First-principles data

formula  symmetry  theory  average volume per atom [Å^3/atom]  observed
Ba3CdTe2O9  P-3m1  DFT (r2SCAN)  15.2  -
Fr₄NpF₁₀  I4/m  DFT (r2SCAN)  24.8  -
La₂Ag₃Au₄  Fmmm  DFT (r2SCAN)  21.6  -
D022 WNi₃  -  DFT (r2SCAN)  11.6  -
Ti₄TaIn  C2/m  DFT (r2SCAN)  17.9  -
strontium pyrovanadate (Sr₂V₂O₇)  Cmc2₁  DFT (r2SCAN)  12.6  Sr2V2O7 (P41): volume 14.50 Å³/atom (diffraction)
BaBe2Ge2O7  Pmn21  DFT (r2SCAN)  11.8  -
La2NiSnN  P21/m  DFT (r2SCAN)  22.9  -
Cs₂SeCl₂F₄  I4/mmm  r2SCAN+rVV10  22.4  -
UVSe₃  Pnma  DFT (r2SCAN)  22.6  -
Ca₂BiInO₆  P2₁/c  DFT (r2SCAN)  13.2  -
Cs₃PbIn₃Br₈  R-3m  r2SCAN+rVV10  42.8  -